First-principles data

DFT (r2SCAN) predicts that Rb5Fe2MnO6 in I-42d has a magnetic moment of 0.86 μB/atom.
DFT-PBE predicts that galaxite (MnAl2O4) has a magnetic moment of 0.00 μB/atom.
DFT (r2SCAN) gives RuAu4 in R-3m (+1.5% biaxial strain in the (0001) plane, other dimensions held) a magnetic moment of 0.32 μB/atom.
DFT-PBE gives Ti2RuIrO8 in Cmm2, orthorhombic (uniaxially strained by -2% along [010]) a magnetic moment of 0.06 μB/atom.
DFT-PBEsol predicts that WVSe4 in P21/c, monoclinic (in the ferromagnetic phase) has a magnetic moment of 0.20 μB/atom.
DFT-PBE predicts that LaBiRu2O6 in R32, rhombohedral (at 7.5 GPa) has a magnetic moment of 0.20 μB/atom.
PBE+U gives Rb3K2Mn3O6 in I-42d, tetragonal a magnetic moment of 1.00 μB/atom.
DFT-PBE gives BaCaMn2O6 in P4/mmm, tetragonal (biaxially strained by +0.5% in the (001) plane) (remark: not the ground state) a magnetic moment of 0.60 μB/atom.
hybrid DFT (HSE06) gives Ba2FeVO6 in Pmm2 a magnetic moment of 0.50 μB/atom.
PBE+D3(BJ) gives PbVO3 in P4mm, tetragonal (AFM, alternating (001) planes) a magnetic moment of 0.00 μB/atom.
PBE+U predicts that NaLaVO4 in P4/nmm has a magnetic moment of 0.00 μB/atom.
DFT-PBEsol predicts that Mn3OF5 in P-1 (+3% biaxial strain in the (001) plane) (remark: not the ground state) has a magnetic moment of 1.56 μB/atom.
DFT-PBE gives β-FeB in Pnma (spins ferromagnetic) a magnetic moment of 0.58 μB/atom. Experiment gives FeB (Pnma) a saturation moment per atom of 0.56 μB (extrapolated to 0 K).
DFT (LDA) gives BaFe2ZrO6 in R3, rhombohedral a magnetic moment of 0.00 μB/atom.
LDA+U gives CdVO3 in Cmcm, orthorhombic (initial space group Cmcm) a magnetic moment of 0.20 μB/atom. Experimentally, CdVO3 (Pnma) has a net moment of 0.2 μB/atom (roughly, at 2 K, by SQUID magnetometry, on a polycrystal).
SCAN gives Ti2NbVO8 in Immm a magnetic moment of 0.17 μB/atom.
DFT-PBE predicts that TaVSe5 in I4mm, tetragonal has a magnetic moment of 0.04 μB/atom.
DFT (r2SCAN) predicts that MgHgV3O8 in P63mc, hexagonal has a magnetic moment of 0.23 μB/atom.
PBE+U predicts that Na2MnInF7 in Ima2, orthorhombic has a magnetic moment of 0.00 μB/atom.
DFT (LDA) gives CuV2S4 in Fd-3m a magnetic moment of 0.39 μB/atom.
DFT-PBEsol gives sigma-Ni2P2O7 (biaxially strained by +1% in the (001) plane) (remark: not the ground state) a magnetic moment of 0.36 μB/atom.
HSEsol gives SnReS3Se in P3m1 (at 1 GPa) a magnetic moment of 0.50 μB/atom.
DFT (r2SCAN) predicts that RbCdCoF5 in Imma, orthorhombic has a magnetic moment of 0.00 μB/atom.
PBE+U gives Rb3NiO3 in P21/c, monoclinic a magnetic moment of 0.00 μB/atom.
DFT-PBEsol gives a sheet of CoCrS2Br2 (-0.8% biaxial strain in its plane) a magnetic moment of 0.49 μB/atom.
DFT-PBEsol predicts that CuFeSe2 in P-42m, tetragonal (biaxially strained by -3% in the (001) plane) has a magnetic moment of 0.00 μB/atom.
DFT-PBEsol predicts that SnFeH2 in Cmmm, orthorhombic has a magnetic moment of 0.49 μB/atom.
DFT-PBEsol predicts that Ba2HgCoO4 in P4/mmm, tetragonal has a magnetic moment of 0.23 μB/atom.
hybrid DFT (HSE06) gives CaFeSi2O6 hedenbergite (in the ferromagnetic phase) a magnetic moment of 0.40 μB/atom.
DFT-PBEsol gives LaFeO2S in P4/mmm, tetragonal a magnetic moment of 0.65 μB/atom.
SCAN predicts that B2 HfCo (remark: not the ground state; doubtful) has a magnetic moment of 0.49 μB/atom.
DFT (LDA) predicts that CoCu3Al3 in R3m, rhombohedral has a magnetic moment of 0.06 μB/atom.